Simulation summary

crystal  symmetry  theory  result  experimental value
Al2Co3O12Si3  No. 230  DFT (PBEsol)  a-axis length 11.416 angstrom  a = 11.459 Å (diffraction)
Mn5Si3-type Si3Ti5  -  r²SCAN+rVV10  a-axis length 7.433 angstrom; unit-cell parameter c 5.096 angstrom  a = 7.465, c = 5.162 Å (Mn5Si3 type)